Computed values

1. CsHgSb (P2₁3): DFT-PBEsol ΔE_f -0.33 eV/atom
2. Li8BaAu (Amm2): r2SCAN+rVV10 energy relative to the most stable decomposition products 28 meV/atom, density of states at the Fermi level 0.48 per eV per atom
3. trigonal Li₂ZrF₆: DFT-r2SCAN ΔE_f -3.69 eV/atom
4. Cu2MgSiSe4 (I-4): DFT-HSE06 volume 22.3 Å³/atom; vs expt.: Cu2MgSiSe4 (Pmn21): volume = 21.98 Å³/atom (293 K, diffraction)
5. K3BP2 (C2/c): DFT-r2SCAN D_calc 1.81 g/cm³, energy relative to the most stable decomposition products -103 meV/atom, cohesive energy of the solid 3.14 eV/atom; vs expt.: K3BP2 (monoclinic): density = 1.802 g/cm³ (single crystal, X-ray density)
6. SrCd₄O₅ (I4/m): DFT-r2SCAN volume 13.8 Å³/atom
7. Y₂O₂Te (I4/mmm): G0W0 with spin-orbit coupling calculated bandgap 2.23 eV
8. MgIn2Te4 (I-4): r2SCAN+rVV10 hole effective mass in the heaviest direction 0.78 m0, energy separation between the highest and second-highest valence bands at the VBM k-point 0.00 eV, smallest splitting between the lowest and next conduction bands near the conduction band minimum 0.36 eV, smallest energy separation to the next band among states near the valence band maximum 0.00 eV
9. Li4Cu3AlP4 (P-43m): DFT-r2SCAN width of the transparency window above the lowest plasmon 0.78 eV, bandwidth of hyperbolic dispersion 0.00 eV, chroma 23, L* 36, colour coordinate a* -6, CIELAB yellow-blue coordinate b* -23
10. Pb₂(CO₃)F₂ (Cm): r2SCAN+rVV10 D_calc 7.42 g/cm³, energy relative to the most stable decomposition products 52 meV/atom, cohesive energy of the solid 4.91 eV/atom
11. TlLaTeO₆ (P312): DFT-r2SCAN D_calc 7.02 g/cm³, energy relative to the most stable decomposition products 26 meV/atom, cohesive energy of the solid 4.63 eV/atom
12. Mg₂PdO₄ (Imma): DFT-HSE06 calculated bandgap 2.46 eV
13. TlPaO4 (P4/nbm): DFT-r2SCAN (remark: without LO-TO splitting) highest Γ-point phonon frequency 623 1/cm
14. BaTb₂MgO₅ (Pnma): DFT-r2SCAN D_calc 7.40 g/cm³, energy relative to the most stable decomposition products 10 meV/atom
15. NaAgCdAs₂ (I4̄m2): DFT-r2SCAN ΔE_f -0.20 eV/atom
16. Hf₂Re (I4/mmm), wavelength: 800, thickness: 10: DFT-PBEsol chroma 2, fraction of incident solar radiation absorbed by a flat surface 45 %, luminous transmittance T_lum at a film thickness of 10 nm 20 %, bandwidth of hyperbolic dispersion 0.00 eV
17. MgHg2F4 (I4mm): DFT-HSE06 calculated bandgap 2.62 eV
18. LiAgAl₂ (P4/mmm): isotropic Eliashberg theory in PBEsol superconducting transition temperature from isotropic Eliashberg theory 0.2 K
19. PtUO4 (C2/m): DFT-HSE06 calculated bandgap 1.97 eV
20. Zr₂Ag₂Tl (I4/mmm): DFT-r2SCAN magnetic moment per atom 0.00 μB/atom
21. CuO (P4₂/mmc): DFT-r2SCAN ΔE_f -0.76 eV/atom; vs expt.: CuO (monoclinic, C2/c): formation enthalpy = -157.3 kJ/mol
22. S₂Br₂ (Aea2): r2SCAN+rVV10 m_e* 3.46 m0
23. Na₂HfSe₃ (Fddd): r2SCAN+rVV10 ΔE_f -1.52 eV/atom
24. Li₂BeCl₄ (Pmn2₁): DFT-r2SCAN ΔE_f -1.89 eV/atom; vs expt.: Li2BeCl4 (phase not stated): formation enthalpy = -1320 kJ/mol, or -1.9544 eV/atom (298 K)